DFT results

## MgZn5O6 (C222, orthorhombic)
PET-OMAD-S (machine-learned potential) results
volume: 11.8 Å³/atom

## pyrite LiO2
GGA-PBEsol results
volume: 9.1 Å³/atom
experiment: LiO2 (Fm-3m): volume = 8.59 Å³/atom (diffraction)

## SnPbSeTe (Pmmm, orthorhombic), pressure: 2 GPa
r2SCAN meta-GGA results
volume: 30.0 Å³/atom

## HgCdSeTe (P-4m2)
GGA-PBEsol results
volume: 31.4 Å³/atom

## Ca4MgCdP2As2 (Cm, monoclinic), biaxial ε_∥ = +1%, (001) plane
HSE06 hybrid DFT results
volume: 25.0 Å³/atom

## Pd4NiAgIn6 (I4/mmm)
HSE06 hybrid DFT results
volume: 17.5 Å³/atom

## Na6CdSn2 (C2/m), -1% biaxial strain in the (100) plane
PET-MAD-S 1.6 (machine-learned potential) results
volume: 28.4 Å³/atom

## ZrS2I2 (P-1, triclinic)
rev-vdW-DF2 results
volume: 30.4 Å³/atom

## RbKP6 (P4/nbm)
PET-MAD-S 1.6 (machine-learned potential) results
volume: 32.7 Å³/atom

## C4H12Cl2CoN20 (P4nc, tetragonal), pressure: 8 GPa
PET-OMat-S (machine-learned potential) results
volume: 8.4 Å³/atom
experiment: C4H12Cl2CoN20 (P4nc) at ambient pressure: volume = 10.23 Å³/atom (153 K, diffraction)

## Ir2In5 (C2/c, monoclinic)
r2SCAN meta-GGA results
volume: 20.7 Å³/atom

## SiS2 (C2/c, monoclinic)
r2SCAN meta-GGA results
volume: 21.8 Å³/atom
experiment: SiS2 (I-42d): volume = 21.34 Å³/atom (diffraction)

## paraguanajuatite (Bi2Se3), +1.5% [1-100] uniaxial strain
GFN1-xTB (tight binding) results
volume: 25.8 Å³/atom
experiment: unstrained Bi2Se3 (R-3m): volume = 28.38 Å³/atom (diffraction)

## HfTa3O6 (R-3, rhombohedral)
r2SCAN meta-GGA results
volume: 13.9 Å³/atom

## NaCa2Ga4 (Immm, orthorhombic), biaxial ε_∥ = -1.5%, (100) plane
GGA-PBEsol results
volume: 22.7 Å³/atom

## C9H6FNO3S (P-1, triclinic)
r2SCAN+D3(BJ)-ATM results
volume: 10.6 Å³/atom
experiment: volume = 11.53 Å³/atom (298 K, diffraction)

## B20 CoGe
PET-OMat-S (machine-learned potential) results
volume: 12.5 Å³/atom

## CuFeBr2I2 (P1)
MACE-MPA-0 (machine-learned potential) results
volume: 37.1 Å³/atom

## YPt2Zn3 (P6/mmm, hexagonal)
PET-OMat-S (machine-learned potential) results
volume: 17.5 Å³/atom

## FeAlPb (I4mm, tetragonal)
MS1 results
volume: 18.3 Å³/atom

## LiLa2FeO6 (R-3, rhombohedral), +1.5% [0001] uniaxial strain
HSE06 hybrid DFT results
remark: not the ground state
volume: 11.3 Å³/atom

## Cu3P (Pm-3m, cubic)
optB88-vdW results
volume: 21.7 Å³/atom
experiment: Cu3P (P63cm): volume = 12.48 Å³/atom (diffraction)

## Pt2NiAl3 (P-4m2, tetragonal), pressure: 8 GPa
GGA-PBEsol results
volume: 15.6 Å³/atom

## Ba2Sb3AsP2 (P1, triclinic)
HSE06 hybrid DFT results
volume: 30.9 Å³/atom

## Cd2HgZnS4 (Pm, monoclinic), biaxial ε_∥ = -3%, (001) plane
GGA-PBEsol results
volume: 22.8 Å³/atom

## Ba2TaSnO6 (P4/mmm, tetragonal)
MACE-MPA-0 (machine-learned potential) results
volume: 15.0 Å³/atom

## Hf6VSb2 (P-62m, hexagonal), pressure: 6 GPa
MACE-MPA-0 (machine-learned potential) results
volume: 20.1 Å³/atom

## TlGaSSe (P3m1, trigonal), +1.5% [1-100] uniaxial strain
HSE06+D3 results
volume: 26.4 Å³/atom

## In5Ga3As8 (C2/m, monoclinic)
HSE06 hybrid DFT results
volume: 21.4 Å³/atom

## CV2 (P-3m1, trigonal), biaxial ε_∥ = -2%, (11-20) plane
PET-OMAD-S (machine-learned potential) results
volume: 10.3 Å³/atom
experiment: unstrained CV2 (Pbcn): volume = 10.99 Å³/atom (diffraction)

## C12F8N4O2 (C2/m)
rVV10 results
volume: 11.5 Å³/atom

## C12H6N2O2S2 (P21/c, monoclinic), pressure: 6 GPa
PET-MAD-S 1.6+D3(BJ) (machine-learned potential) results
volume: 9.2 Å³/atom
experiment: C12H6N2O2S2 (P21/c) at ambient pressure: volume = 11.47 Å³/atom (171 K, diffraction)